First-principles data

Q: What does GGA-PBEsol give for orthorhombic Co2Si?
A: The length of lattice vector a is 4.807 Å, the length of lattice vector b is 3.670 Å and the unit cell dimension c is 6.973 Å.
When it is measured, a = 4.918, b = 3.738, c = 7.109 Å (diffraction, on the paper's own axes).

Q: What does r²SCAN give for a Co-for-Ti substitution in rhombohedral O3TiV (No. 148) (1/8 substitution)?
A: The length of lattice vector a is 5.022 Å, the unit cell dimension c is 14.01 Å, the average nearest-neighbor distance at the 6-coordinate dopant site is 2.095 Å and the change in cell volume per atom is -0.915 %.